Calculated properties

Formula & Symmetry & System & Method & Remark & Result & expt. \\
\hline
LaPdCuGa & R3m & - & PET-OMat-S (machine-learned potential) & without LO-TO splitting & highest zone-center phonon 192 cm-1 & - \\
holmium monoselenide & I4/mmm & - & GAM & - & magnetic moment 0.00 μB/atom & - \\
dilithium disulfide & P6$_{3}$/mmc & - & HSE06 & - & volume 16.3 Å³/atom & - \\
In$_{4}$Al$_{2}$P$_{5}$As & P3m1 & -0.8% biaxial strain in the (0001) plane & r2SCAN & - & electron effective mass 0.12 m_e & - \\
AgZnGaSe3 & Cm & +0.5% uniaxial strain along [010] & MACE-MPA-0 (machine-learned potential) & - & energy relative to the unstrained cell 0.095 meV/atom; uniaxial stress, positive in tension 0.244 GPa & - \\
TaCu & Pm-3m & - & PBEsol & - & volume 14.7 Å³/atom & - \\
Ba$_{3}$P$_{2}$O$_{2}$Se$_{6}$ & P-3m1 & on the lattice of Ba3P2O2S6 & HSE06 & - & computed band gap 1.65 eV & - \\
Ag2ZnSiS4 & Pc & +3% uniaxial strain along [010], other dimensions held & PBEsol & - & electron effective mass 0.19 m_e & - \\
O7 Pb1 Pr2 Sc2 & I4/mmm, #139 & at 4 GPa & PBEsol & - & lattice constant a 3.971 Å; lattice constant c 20.38 Å; density 7.138 g/cm³; mean distance to the nearest neighbour 2.124 Å; shortest distance from Pb to its first shell of neighbours 2.808 Å; longest distance from Pb to its first shell of neighbours 3.033 Å & - \\
Fe$_{13}$Ge$_{3}$ & Pm-3m & +1.5% uniaxial strain along [110] & HSE06 & - & density of states within about 0.4 eV of the Fermi level 0.322 states/eV per atom; spin polarisation near the Fermi level -27.30 %; largest spin moment on one atom 3.072 μB & - \\
Zr$_{2}$PtS$_{2}$Se$_{4}$ & P3m1 & - & LDA & doubtful: it includes the strain energy of another functional's geometry & formation energy -1.10 eV/atom & - \\
Hf$_{4}$ZrTiS$_{2}$Se$_{10}$ & P1 & +1% biaxial strain in the (001) plane & r²SCAN+D3(BJ) & - & volume 24.6 Å³/atom & - \\
MgVO$_{3}$ & Cmcm & - & CAM-B3LYP & - & computed band gap 7.61 eV & - \\
Sn3Ge12Si & R3m & - & r2SCAN & - & volume 24.9 Å³/atom & - \\
CdH$_{12}$TeO$_{9}$ & R3 & at 1.5 GPa & HSE06+BSE & - & binding energy of the lowest direct exciton 1.705 eV; energy of the lowest bright exciton 4.330 eV; refractive index at 589 nm with excitons 1.737 & - \\
C7H10O5 & P1 & at 2 GPa & r²SCAN+D3(BJ) & - & volume 7.5 Å³/atom & C7H10O5 (P1) at ambient pressure: volume = 8.71 Å³/atom (100 K, diffraction) \\